* monoclinic CsGeBr₂Cl [Cm]: rSCAN (remark: doubtful: it includes the strain energy of another functional's geometry) heat of formation -1.40 eV atom⁻¹
* monoclinic SnSi₂O₆ [C2]: SevenNet-0 (machine-learned potential) heat of formation -2.34 eV atom⁻¹
* trigonal Mg₃STe₂ [P3m1]: SevenNet-l3i5 (machine-learned potential) heat of formation -1.01 eV atom⁻¹
* vacancy-ordered double perovskite Rb2TiCl6 [Fm-3m]: WC heat of formation -2.01 eV atom⁻¹; vs experiment: formation enthalpy -1767 kJ/mol
* monoclinic WMo₂S₃Se₃ [Cm]: optB86b-vdW (remark: doubtful: it includes the strain energy of another functional's geometry) heat of formation -0.84 eV atom⁻¹
* 4H(b)-tantalum diselenide, 2D slab, 1 monolayer: PBE+D3(BJ) heat of formation -0.66 eV atom⁻¹
* trigonal Cu₃InGa₂S₃Se₃ [P31m]: PW91 (remark: doubtful: it includes the strain energy of another functional's geometry) heat of formation -0.41 eV atom⁻¹
* WMoGe2Si2 [Cmmm]: DFT-r2SCAN (remark: doubtful: it includes the strain energy of another functional's geometry) heat of formation -0.15 eV atom⁻¹
* monoclinic Cd₂SnS₃ [P2₁/m]: DFT-PBE heat of formation -0.49 eV atom⁻¹
* rhombohedral GaAlPSb [R3m]: DFT-r2SCAN (remark: doubtful: it includes the strain energy of another functional's geometry) heat of formation -0.39 eV atom⁻¹
* lithium niobate-type magnesium titanate: DFT-PBE (remark: doubtful: it includes the strain energy of another functional's geometry) heat of formation -2.91 eV atom⁻¹; vs experiment: MgTiO3 (R-3): formation enthalpy -1570 kJ/mol (298 K, Kubaschewski's thermochemical tables)
* orthorhombic VRuNb₂O₈ [Immm]: DFT-PBEsol (remark: doubtful) heat of formation -2.22 eV atom⁻¹
* hexagonal TiCuSb [P6₃/mmc]: WC (remark: doubtful: it includes the strain energy of another functional's geometry) heat of formation -0.19 eV atom⁻¹
* monoclinic NbWS₂Se₂ [Pm]: rev-vdW-DF2 heat of formation -0.93 eV atom⁻¹
* orthorhombic PdNiGe₂ [Pmn2₁]: DFT-PBE (remark: doubtful: it includes the strain energy of another functional's geometry) heat of formation -0.33 eV atom⁻¹
* monoclinic Sc₅InN₆ [C2/m]: PET-OMAD-S+D3(BJ) (machine-learned potential) heat of formation -1.84 eV atom⁻¹